Crystal & Symmetry & System & experiment & Theory & Remark & Result \\
\hline
IrAl5 & Pmmm, No. 47 & - & - & PET-OMat-S (machine-learned potential) & - & volume 15.2 Å3/atom \\
GaAl5PAs5 & P3m1, No. 156 & biaxially strained by +1.2% in the (0001) plane & - & PET-OMAD-S (machine-learned potential) & - & ΔE vs. the undeformed cell 3.150 meV atom⁻¹; mean in-plane normal stress in the tension-positive convention 1.847 GPa \\
SrCaBi2O6 & R3, No. 146 & - & - & DFT-HSE06 & - & calculated energy band gap 3.43 eV \\
3R-TaSe2 & - & at 2 gigapascals & TaSe2 (P63/mmc) at ambient pressure: volume = 21.75 Å³/atom (diffraction) & r²SCAN+rVV10 & - & volume 21.4 Å3/atom \\
Al2PSb & Pmc21, No. 26 & - & - & PET-OMAD-S (machine-learned potential) & - & Tr(κ_L)/3 at 300 K 22.39 W m-1 K-1; mean phonon thermal conductivity κ_ph at 300 K, excluding phonon-isotope scattering 22.68 W m-1 K-1 \\
Li2HgSiSe2Te2 & Fmm2 & +1.2% shear strain between [010] and [100] & - & PET-MAD-S 1.6 (machine-learned potential) & - & ΔE vs. the undeformed cell 0.095 meV atom⁻¹; shear component of the stress tensor 0.102 GPa \\
MgAg2Al2 & C2/m, No. 12 & - & - & DFT-HSE06 & without LO-TO splitting & maximum zone-center phonon frequency (no LO-TO splitting) 325 1/cm \\
In2P2S2Te5Se & P1, No. 1 & - & - & DFT-HSE06 & - & calculated energy band gap 1.43 eV \\
Hg4PbSe4Te & Imm2 & - & - & optPBE-vdW & - & volume 34.4 Å3/atom \\
Cs3AuCl2 & I4/mmm & - & - & rev-vdW-DF2 & - & lowest zone-center optical phonon frequency (negative if imaginary) 25.06 1/cm \\
V3Cu2 & I4/mmm, No. 139 & - & - & WC & - & density of states within about 0.2 eV of the Fermi energy 0.756 states/eV per atom \\
SrCu3Ag2 & P6/mmm, No. 191 & - & - & DFT-r2SCAN & - & volume 18.1 Å3/atom \\
Cd3STe2 & Imm2 & -3% biaxial strain in the (001) plane & - & DFT-HSE06 & - & volume 31.0 Å3/atom \\
Zr2ZnN & R-3m, No. 166 & - & - & mBEEF & - & density of states within about 0.2 eV of the Fermi energy 0.492 states/eV per atom; mean carrier speed at the Fermi energy 3.711 10⁵ m/s \\
MgZn2S3 & P-4m2, No. 115 & - & - & HISS+SOC & - & calculated energy band gap 4.13 eV \\
Be2Zn4Se4STe & P1, No. 1 & - & - & PET-MAD-S 1.6 (machine-learned potential) & - & formation energy per atom -0.81 eV per atom \\
CaMg5N2Bi2 & I4/mmm & - & - & DFT (LDA) & - & volume 17.3 Å3/atom \\
Ca6AgAuSn4 & I4/mmm, No. 139 & - & - & DFT-r2SCAN & - & volume 26.6 Å3/atom \\
La3Bi2Se & Immm, No. 71 & using the La3Bi2Te cell parameters & - & r²SCAN+SOC & - & density of states within about 0.2 eV of the Fermi energy 0.404 states/eV per atom \\
LuAl & Pm-3m & - & - & GAM & - & bulk modulus 87 GPa \\
Rb3ClI2 & P-3m1, No. 164 & - & - & TM & - & m_h* (harmonic average over directions) 1.392 m0 \\
RuRh2Pt & I-4m2, No. 119 & +0.5% uniaxial deformation along [001] & - & DFT-r2SCAN & - & average strain perpendicular to the loading direction -0.153 % \\
Au3SeF2 & Immm & - & - & MS-PBEl & - & calculated energy band gap 0.00 eV \\
titanite-type CaGe2O5 & C2/c & -2% biaxial strain in the (001) plane & - & DFT-HSE06 & - & calculated direct band gap 4.880 eV \\